Within PBEsol+DMFT, GaV4C2As (space group P-6m2) is found to have a maximum PM-phase persistent d-shell moment of 0.130 Bohr magnetons, a largest instantaneous d-electron local moment of 1.791 Bohr magnetons and a mass enhancement m*/m of 1.199. Within BEEF-vdW, Cu2Mn (space group Pnma) (remark: doubtful: it includes the strain energy of another functional's geometry) is found to have a formation energy per atom of 0.12 eV atom⁻¹. Within AM05, Ti5GeSi2 (space group I4/mcm) (remark: doubtful: it includes the strain energy of another functional's geometry) is found to have a formation energy per atom of -0.80 eV atom⁻¹. Within r²SCAN, Rb2GeClBr5 (space group I4mm) is found to have a formation energy per atom of -1.42 eV atom⁻¹. Within HSE, Mo8Hf (space group I4/mmm) is found to have an average volume per atom of 15.9 A^3/atom. Within r²SCAN, GaIn2Mg3Ba3 (space group P-62m) (remark: doubtful) is found to have a density of states within about 0.2 eV of the Fermi energy of 0.904 states/eV per atom. A15 V3Au (space group Pm-3n) (+1.5% biaxial strain in the (111) plane) was studied in PET-MAD-S 1.6 (machine-learned potential), where its average volume per atom equals 14.4 A^3/atom. When unstrained V3Au (Pm-3m) is measured, the volume is 15.57 Å³/atom (diffraction). Within AM05, NiPt7 (space group Fm-3m) (spins ferromagnetic) is found to have a net spin moment of 0.23 μB per atom. YLaBa8Se10 (space group P4) was studied in r²SCAN, where its formation energy per atom equals -2.30 eV atom⁻¹. Pt2Cu4Al9 (space group P-3m1) was studied in SevenNet-0 (machine-learned potential), where its second-order elastic constant C44 equals 22.24 GPa, its Hill-averaged Poisson ratio equals 0.405, its polycrystalline longitudinal elastic wave velocity vl equals 4.847 km/s, its transverse elastic wave velocity in the polycrystal equals 1.936 km/s and its elastic-constant Debye temperature TD equals 262.4 K. Within LDA, AlPt2Ca2 (space group Immm) (+0.75% uniaxial strain along [001]) is found to have a density of states within about 0.2 eV of the Fermi energy of 0.420 states/eV per atom. Lu3CP (space group Cmcm) was studied in HSE, where its theoretical E_gap equals 0.00 eV. CuMn5Pt6 (space group C2/m) was studied in GGA-PBEsol (remark: not the ground state), where its net spin moment equals 1.69 μB per atom. SrPbTeO6 (space group P312) was studied in LDA, where its hole effective mass mh* harmonically averaged over directions equals 4.220 mₑ. Within GGA-PBEsol, ordered In0.5Al0.5P (space group P-4m2) (+3% uniaxial strain along [001]) is found to have a frequency of the lowest Γ-point optical mode (negative values denote imaginary frequencies) of 98.04 cm^-1, a ⟨ε∞⟩ of 9.642 and a n_avg (long-wavelength limit, mean over directions) of 3.105. Experiment gives In0.5Al0.5P (alloy, F-43m) a refractive index of 2.9251 (film, at 1735.21 nm, spectroscopic ellipsometry at 1.735 µm). PtTiSe2Te2 (space group P3m1) (-3% uniaxial strain along [1-100]) was studied in r2SCAN+D3(BJ), where its density of states within about 0.2 eV of the Fermi energy equals 0.255 states/eV per atom, its strain energy equals 6.505 meV per atom and its uniaxial stress σ (positive in tension) equals -2.768 GPa. Mo4GeC2P (space group P-6m2) was studied in PET-OMat-S (machine-learned potential), where its formation energy per atom equals -0.19 eV atom⁻¹. Ni3PdFePt3 (space group P4mm) was studied in MACE-MPA-0 (machine-learned potential), where its modulus of rigidity (Hill average) equals 76.19 GPa, its Hill-averaged Young's modulus equals 203.5 GPa, its second-order elastic constant C11 equals 342.9 GPa, its second-order elastic constant C12 equals 119.1 GPa, its second-order elastic constant C13 equals 175.0 GPa and its second-order elastic constant C33 equals 242.5 GPa. HfK2Cs2S4 (space group C222) was studied in HSE, where its D_calc equals 2.598 g cm⁻³, its average distance from each atom to its closest neighbor equals 2.802 angstrom, its unit cell dimension a equals 7.407 angstrom, its unit-cell parameter b equals 14.71 angstrom, its unit cell dimension c equals 7.638 angstrom and its mean K-site bond distance (CN = 4) equals 3.115 angstrom. Within r2SCAN+D3(BJ), antimony oxybromide (space group P4/nmm) (+1.5% biaxial strain in the (001) plane) is found to have a hole effective mass mh* harmonically averaged over directions of 0.740 mₑ, a strain energy of 4.543 meV per atom and a mean in-plane normal stress in the tension-positive convention of 2.465 GPa. YCrO3 (space group Pnma) (+0.8% uniaxial strain along [100]) was studied in GGA-PBEsol (remark: not the ground state; doubtful: the result may have an error that comes from the set-up or the analysis), where its me* equals 1.15 mₑ. PNO2F6 (space group C2/m) (-2% biaxial strain in the (001) plane) was studied in rev-vdW-DF2, where its theoretical Eg (direct) equals 3.318 eV. Within GGA-PBEsol, Co7PdPt4 (space group P-1) is found to have an average volume per atom of 12.5 A^3/atom. Sn2InAu8 (space group C2/m) (-0.75% biaxial strain in the (001) plane) was studied in r²SCAN, where its density of states within about 0.4 eV of the Fermi energy equals 0.315 states/eV per atom.